Computed values

Zn5S3Se2 [R-3m] by HSE06 => theoretical band gap 0.0 eV
InSbS3 [C2/m], +1% biaxial strain in the (100) plane by LDA => theoretical smallest valence-to-conduction band gap at the same k-point 1.018 eV
Mg$_{3}$Sr$_{2}$O$_{5}$ [Immm], uniaxially strained by +0.8% along [001] by PBEsol => volume 13 Å³ per atom
WTiGe [I4mm] by r²SCAN => ρλ perpendicular to the c-axis 22.10 10⁻¹⁶ Ω m², ρλ along the c-axis 16.15 10⁻¹⁶ Ω m²
MnGa4 [Pnnm] by SevenNet-0 (machine-learned potential) (remark: not the ground state) => volume 18 Å³ per atom
Cu$_{2}$BaTe$_{2}$ [P$\bar{3}$m1], in the SrCu$_{2}$Te$_{2}$ lattice by PBEsol => lowest optical-branch frequency at the BZ center (negative for an imaginary mode) 32.33 cm-1
In$_{2}$BaTe$_{2}$Se$_{2}$ [C2] by PBEsol => static dielectric constant ε$_{0}$ 13
Ca$_{4}$As$_{2}$BrI [R$\bar{3}$m] by SevenNet-0 (machine-learned potential) (remark: without LO-TO splitting) => highest phonon wavenumber at q = 0 (without LO–TO splitting) 215 cm-1
Pt$_{2}$PdCs$_{2}$Se$_{4}$ [Fmmm] by PBEsol => hole conductivity effective mass (directional harmonic mean) 0.835 mₑ, G$_{VRH}$ 8.32 GPa, VRH Young's modulus 21.99 GPa, maximum zone-centre phonon frequency ω$_{max}$ of the modelled cell 245.3 cm-1, energy relative to the composition-weighted average of Cs$_{2}$Pt$_{3}$Se$_{4}$ and Cs$_{2}$Pd$_{3}$Se$_{4}$ in their Fmmm forms -3.82 meV atom⁻¹, Voigt-Reuss-Hill Poisson ratio ν$_{VRH}$ 0.322
RbCdSbBr3Cl3 [P1] by r2SCAN+SOC => volume 35 Å³ per atom
HgSb2S4 [C2/m] by PBEsol => G$_{VRH}$ 13.15 GPa, VRH Young's modulus 34.26 GPa, Voigt-Reuss-Hill Poisson ratio ν$_{VRH}$ 0.303, longitudinal wave velocity of the polycrystalline aggregate 2.879 km s⁻¹, polycrystalline transverse sound velocity 1.530 km s⁻¹
thortveitite-type Sc2Ge2O7 [C2/m] by SevenNet-l3i5 (machine-learned potential) => volume 13 Å³ per atom
D022 Ni$_{3}$V [I4/mmm] by SevenNet-0 (machine-learned potential) => volume 11 Å³ per atom [measured: volume = 11.14 Å³/atom (diffraction)]
Zn4As2IBr [I-4], -0.8% biaxial strain in the (100) plane by GW (G₀W₀@HSE06) => theoretical smallest valence-to-conduction band gap at the same k-point 2.617 eV
Lu$_{2}$YLa$_{3}$Se$_{3}$S$_{3}$ [Cm] by r²SCAN => average bond length from Y to its 6 closest atoms 2.817 Å, average bond length from Lu to its 6 closest atoms 2.766 Å
Ga$_{2}$Ni$_{3}$W [P4/mmm] by SevenNet-0 (machine-learned potential) (remark: doubtful: it relaxed to a cell whose proportions differ from the given one's by over 8%) => volume 13 Å³ per atom
Al$_{4}$InSb$_{5}$ [Imm2], under biaxial strain of +3% in the (001) plane, other dimensions fixed by r²SCAN (remark: without LO-TO splitting) => highest phonon wavenumber at q = 0 (without LO–TO splitting) 298 cm-1
TiTaMnNi [F-43m] by PBEsol => volume 13 Å³ per atom
monoclinic HfO$_{2}$, ε$_{biax}$ = -2% in the (010) plane by PET-OMat-S (machine-learned potential) => volume 11 Å³ per atom [measured: unstrained HfO2 (P21/c): volume = 11.53 Å³/atom (diffraction)]
YRbSe$_{2}$ [R3m] by SG4 => theoretical band gap 1.9 eV
RbIBr$_{2}$ [R$\bar{3}$m] by PBEsol (remark: without LO-TO splitting) => highest phonon wavenumber at q = 0 (without LO–TO splitting) 163 cm-1
CsTlCu2Br3Cl [P1] by r2SCAN+SOC => volume 34 Å³ per atom
BiYMg$_{2}$O$_{6}$ [R3] by LDA (remark: doubtful: it includes the strain energy of another functional's geometry) => ΔE$_{f}$ -2.6 eV/atom
CoB [Cmcm] by r2SCAN+rVV10 => volume 8 Å³ per atom [measured: CoB (Pnma): volume = 7.86 Å³/atom (diffraction)]
LaLi$_{2}$AgP$_{2}$ [P$\bar{3}$m1], uniaxially strained by +3% along [0001] by PBEsol => volume 18 Å³ per atom
4Hb-TaS$_{2}$ by rVV10 => density of states within about 0.4 eV of the Fermi energy 0.548 states/eV per atom
Cu$_{3}$Rh [Cmmm] by r²SCAN => ΔE$_{f}$ 0.0 eV/atom
RbMgSb [P4/nmm] by PBEsol => volume 33 Å³ per atom
CrMoVW [P4mm] by r²SCAN => a-axis length 3.042 Å, lattice parameter c 6.066 Å, mass per unit volume 11.32 g/cm^3, mean nearest-neighbour distance 2.606 Å, average bond length from Mo to its 8 closest atoms 2.666 Å, average bond length from V to its 8 closest atoms 2.613 Å
Li2O [P42/mnm], -2.4% biaxial strain in the (110) plane by PBEsol (remark: without LO-TO splitting) => highest phonon wavenumber at q = 0 (without LO–TO splitting) 743 cm-1 [measured: unstrained Li2O (antifluorite, Fm-3m): highest zone-centre phonon = 520 cm⁻¹ (powder, Raman spectroscopy)]
CaS [P6$_{3}$/mmc], uniaxially strained by -1% along [11$\bar{2}$0] by r²SCAN => volume 23 Å³ per atom [measured: unstrained CaS (Fm-3m): volume = 23.03 Å³/atom (diffraction)]
Bi$_{2}$Ba$_{4}$O [I4mm], in the Sr$_{4}$Bi$_{2}$O lattice by optB88-vdW => theoretical band gap 0.2 eV